DFT results

[PBEsol] triclinic Cs₂Hg₃Zr₂S₈ in No. 2: volume = 28 Å³/atom
[GFN1-xTB (tight binding)] Ga3P2As in C222: volume = 23 Å³/atom
[AM05+SOC] MnPt7 in Fm-3m (remark: not the ground state): net magnetic moment = 0.6 μB/atom
[HSE06] MnP-type tungsten phosphide in No. 62, +1.5% biaxial strain in the (001) plane (remark: without LO-TO splitting): highest zone-center phonon frequency = 432 cm-1
[r2SCAN+SOC] orthorhombic YPb₂ in No. 63, +1.5% biaxial strain in the (100) plane: energy relative to the unstrained cell = 2.885 meV/atom, mean in-plane stress, positive in tension = 1.140 GPa
[LDA] rhombohedral ordered Cs₁.₅Li₁.₅P in No. 166: shear modulus (Hill average) = 6.37 GPa, Young's modulus (Hill average) = 17.25 GPa, elastic constant C11 = 31.81 GPa, elastic constant C12 = 12.21 GPa, elastic constant C13 = 14.78 GPa
[RPA@r2SCAN] trigonal CdSbAs in No. 156: formation energy = 0.1 eV/atom
[LDA] tetragonal Na₅F₄Br in No. 87: formation energy = -2.6 eV/atom
[PET-OMat-S (machine-learned potential)] cubic MgCu₄Al in No. 216: volume = 14 Å³/atom
[LDA] tetragonal VMnGa in No. 107, +1.5% uniaxial strain along [001]: volume = 12 Å³/atom
[r²SCAN] orthorhombic CdZn₃SeTe₃ in No. 38: mean electron effective mass = 0.12 m_e
[GFN1-xTB (tight binding)] graphite (carbon) in No. 194, +3.6% shear strain between [11-20] and [0001] (remark: doubtful: the differences between the cells may be largely numerical noise or rounding; without LO-TO splitting): highest zone-center phonon frequency = 1511 cm-1; vs lab value: unstrained C (hexagonal graphite, P63/mmc): highest zone-centre phonon = 1588 cm⁻¹ (infrared spectroscopy)